Simulation summary

When Cs2LiBiI6 in #225 is calculated with HSE06, the mass density is 4.640 g cm⁻³, the mean nearest-neighbor separation is 3.261 Å, the lattice constant a is 12.12 Å and the ⟨d⟩ from the Bi site to its 6 NNs is 3.061 Å.
When Cs3Rb2AuSbAs in #160 is calculated with HSE06, the mass density is 4.828 g cm⁻³, the mean nearest-neighbor separation is 3.276 Å, the lattice constant a is 6.283 Å, the cell length c is 29.07 Å and the mean first-shell distance ⟨R⟩ for the As site is 2.481 Å.
When CoPd5 in #38 is calculated with GGA-PBEsol, the mass density is 11.62 g cm⁻³, the mean nearest-neighbor separation is 2.650 Å, the lattice constant a is 4.442 Å, the b-axis length is 2.717 Å, the cell length c is 14.00 Å and the ⟨d⟩ from the Pd site to its 12 NNs is 2.717 Å.
When V2TaNbO8 in #35 (AFM stacking of FM (110) layers) is calculated with r²SCAN, the mass density is 6.293 g cm⁻³ and the mean nearest-neighbor separation is 1.962 Å.
We ran r²SCAN on TiRu2Si in #225 (under uniaxial strain of -0.5% in the [110] direction) and found that its mass density is 8.717 g cm⁻³, its mean nearest-neighbor separation is 2.575 Å, its d_min(Ru–first shell) is 2.575 Å, its distance from Ru to its farthest first-shell neighbor is 2.588 Å and its average lateral strain is 0.139 %.
When Nb6Fe7 mu phase is calculated with r²SCAN, the mass density is 8.361 g cm⁻³, the mean nearest-neighbor separation is 2.573 Å, the lattice constant a is 4.916 Å, the cell length c is 27.00 Å and the mean first-shell distance ⟨R⟩ for the Fe site is 2.665 Å.
We ran r²SCAN on VTaS4 in #30 and found that its mass density is 5.453 g cm⁻³ and its mean nearest-neighbor separation is 2.305 Å.
We ran GGA-PBEsol on CrN in #139 and found that its mass density is 6.492 g cm⁻³, its mean nearest-neighbor separation is 2.030 Å, its lattice constant a is 2.884 Å, its cell length c is 4.059 Å and its ⟨d⟩ from the Cr site to its 6 NNs is 2.036 Å. In experiments on CrN (B1, Fm-3m), the density is 6.1 g/cm³ (X-ray density).
When Nb2RuCu3 in #194 is calculated with GGA-PBEsol, the mass density is 9.599 g cm⁻³, the mean nearest-neighbor separation is 2.524 Å, the lattice constant a is 4.770 Å, the cell length c is 8.385 Å and the ⟨d⟩ from the Cu site to its 12 NNs is 2.663 Å.
When NiSi in #12 is calculated with r²SCAN, the mass density is 6.078 g cm⁻³, the mean nearest-neighbor separation is 2.315 Å, the lattice constant a is 11.12 Å, the b-axis length is 3.689 Å, the cell length c is 4.741 Å and the interaxial angle β in the conventional cell is 102.8 degrees. Experiment gives NiSi (orthorhombic, Pnma) a density of 5.97 g/cm³ (calculated from X-ray lattice constants).
When Ba2CoUO6 in #225 is calculated with GGA-PBEsol, the mass density is 7.843 g cm⁻³, the mean nearest-neighbor separation is 2.229 Å, the lattice constant a is 8.269 Å and the ⟨d⟩ from the Co site to its 6 NNs is 2.051 Å. Experiment gives it a = 8.374 Å (experimental value quoted from Galasso).
We ran GGA-PBEsol on Al4Bi3Sb in I4mm and found that its mass density is 6.467 g cm⁻³, its mean nearest-neighbor separation is 2.807 Å, its lattice constant a is 6.081 Å, its cell length c is 11.90 Å and its ⟨d⟩ from the Al site to its 12 NNs is 3.393 Å.
When Cu6AlSn in #187 is calculated with r²SCAN, the mass density is 8.380 g cm⁻³, the mean nearest-neighbor separation is 2.580 Å, the lattice constant a is 5.314 Å, the cell length c is 4.270 Å and the ⟨d⟩ from the Al site to its 12 NNs is 2.644 Å.
When LaCrO4 in #88 is calculated with r²SCAN, the mass density is 5.261 g cm⁻³, the mean nearest-neighbor separation is 1.847 Å, the lattice constant a is 5.188 Å, the cell length c is 11.96 Å and the ⟨d⟩ from the Cr site to its 4 NNs is 1.717 Å.
We ran r²SCAN on Ti3PtB4 in #47 and found that its mass density is 7.703 g cm⁻³, its mean nearest-neighbor separation is 2.048 Å, its lattice constant a is 3.031 Å, its b-axis length is 3.316 Å, its cell length c is 8.190 Å and its mean first-shell distance ⟨R⟩ for the Ti site is 2.379 Å.
We ran GGA-PBEsol on CeCo2Ga2 in I4/mmm and found that its mass density is 8.320 g cm⁻³, its mean nearest-neighbor separation is 2.489 Å, its lattice constant a is 4.047 Å, its cell length c is 9.686 Å and its ⟨d⟩ from the Co site to its 4 NNs is 2.328 Å.